Simulation summary

| Compound | Symmetry | Case | Theory | Remark | Result | lab value |
|---|---|---|---|---|---|---|
| C8H32B6CrO2 | P21/c | - | rVV10 | not the ground state; doubtful: a reported test of magnetic order or of stability may not show what is said of it | maximum spin magnetic moment on a single atom 1.549 μ_B | - |
| orthorhombic WUB$_{4}$ | Cmmm | +3% biaxial strain in (001), no Poisson relaxation | r²SCAN | doubtful | maximum spin magnetic moment on a single atom 1.949 μ_B; strain energy per atom 32.04 meV/atom; direction-averaged in-plane stress σ$_{ip}$ (positive for tension) 15.37 GPa | - |
| orthorhombic Fe$_{2}$SrNaF$_{7}$ | Imma | - | r²SCAN | - | maximum spin magnetic moment on a single atom 3.710 μ_B | - |
| rhombohedral MnBa$_{3}$O$_{4}$ | R-3c | - | HSE06 | - | maximum spin magnetic moment on a single atom 2.872 μ_B | - |
| monoclinic RuMnBr$_{6}$ | C2/m | (010) biaxial strain, ε = -1.6% | HSE06 | - | maximum spin magnetic moment on a single atom 4.513 μ_B | - |
| rhombohedral GaCr$_{2}$N | R3m | antiferromagnetic order between adjacent (11-20) planes | HSE06 | - | maximum spin magnetic moment on a single atom 2.660 μ_B | GaCr2N (P63/mmc): ordered moment 1.56 μB (for Cr, 6 K, neutron powder diffraction) |
| monoclinic MnMgCl$_{4}$ | P2/m | - | HSE06 | - | maximum spin magnetic moment on a single atom 4.569 μ_B | - |
| trigonal IrNa$_{2}$F$_{6}$ | P-31m | - | PBEsol+SOC | - | maximum spin magnetic moment on a single atom 0.199 μ_B; largest absolute orbital contribution to an atom's magnetic moment 0.422 μ_B | - |
| trigonal FeCs$_{2}$F$_{6}$ | P-3m1 | antiferromagnetic order between adjacent (10-11) planes | HSE06 | - | maximum spin magnetic moment on a single atom 3.545 μ_B | - |
| orthorhombic Co$_{2}$LaSiN | Cmcm | using the LaMn$_{2}$SiN cell parameters | HSE06 | - | maximum spin magnetic moment on a single atom 2.088 μ_B | - |
| GdBi2O4Cl | P4/mmm | -2% biaxial strain in the (001) plane | PBEsol | - | maximum spin magnetic moment on a single atom 6.810 μ_B; strain energy per atom 10.35 meV/atom; direction-averaged in-plane stress σ$_{ip}$ (positive for tension) -5.111 GPa | - |
| orthorhombic VTe | Cmcm | - | PBEsol | - | maximum spin magnetic moment on a single atom 1.887 μ_B | - |